Q: What does RPA@r²SCAN give for β-Sn (I41/amd)?
A: The energy relative to the diamond cubic phase is 72.24 meV per atom.

Task: estimate the EV93 result for Zn6MgS6Se (R3m, No. 160).
Answer: me* 0.22 m_0

Task: estimate the DFT (PBEsol) result for Pd3NiZn2 (P4/mmm).
Answer: calculated density 10.56 g/cm3, ⟨dNN⟩ 2.578 Å, length of lattice vector a 3.014 Å, unit-cell parameter c 8.809 Å and average nearest-neighbor distance at the 8-coordinate Zn site 2.601 Å

Task: estimate the DFT (PBEsol) result for MgGeN2 (R-3m) (-0.5% uniaxial strain along [1-100]).
Answer: calculated E_gap 2.34 eV
Experiment gives MgGeN2 (Pna21) a band gap of 4.28 eV (film, optical transmittance).

Q: What does DFT (PBEsol) give for CuSiO3 (R-3, No. 148)?
A: The net magnetic moment μ is 0.20 μB per atom.

Q: What does DFT (r2SCAN) give for CdSe (Fm-3m) (+1.5% uniaxial strain along [001], other dimensions held)?
A: The density of electronic states g(E) within roughly 0.2 eV on either side of the Fermi level is 0.170 states/eV per atom, the ⟨vF⟩ is 3.082 10⁵ m/s, the strain-induced change in total energy is 1.466 meV per atom and the uniaxial stress (tension positive) is 1.642 GPa.

Q: What does MS0 give for TaPCl (Cm)?
A: The calculated E_gap is 0.00 eV.

Q: What does hybrid DFT (HSE06) give for GeSi5 (P2/c)?
A: The calculated direct gap Eg,dir is 1.076 eV and the hole effective mass (harmonic mean over directions) is 0.206 m_0.

Q: What does DFT (PBEsol) give for Ga2B3N5 (Cm, No. 8) (+0.75% isotropic strain within the (010) plane)?
A: The me* is 0.44 m_0.

Task: estimate the DFT (PBEsol) result for Nb2S5 (Pnma, No. 62).
Answer: me* 0.76 m_0

Q: What does DFT (r2SCAN) give for TiHfAsB (P63mc, No. 186)?
A: The elastic constant C33 is 290.9 GPa, the elastic constant C44 is 135.1 GPa, the VRH Poisson's ratio is 0.241, the longitudinal sound speed in the polycrystalline material is 5.751 km/s, the polycrystalline shear wave velocity is 3.360 km/s and the Debye temperature (elastic) is 444.6 K.

Q: What does hybrid DFT (HSE06) give for BiHgBaNa (F-43m, No. 216)?
A: The E_form is -0.71 eV per atom.

Task: estimate the HSE06+D3(BJ) result for ordered Zr0.5Ti0.5Se3 (P-1, No. 2) (constrained to the ZrTiTe6 lattice).
Answer: calculated direct gap Eg,dir 1.244 eV

Q: What does DFT (PBEsol) give for ordered Mn3Al0.5Ga0.5 (P-4m2, No. 115) (constrained to the V6AlGa lattice) (remark: doubtful)?
A: The density of electronic states g(E) within roughly 0.4 eV on either side of the Fermi level is 1.364 states/eV per atom, the spin polarization near the Fermi level is 2.37 % and the max. atomic spin moment ms is 2.545 Bohr magnetons.

Q: What does vdW-DF-cx give for SnAuSb (F-43m, No. 216)?
A: The E_form is 0.03 eV per atom.

Q: What does vdW-DF-cx give for TaW2Ga (Ama2) (on the lattice of TaW2Sn)?
A: The calculated E_gap is 0.00 eV.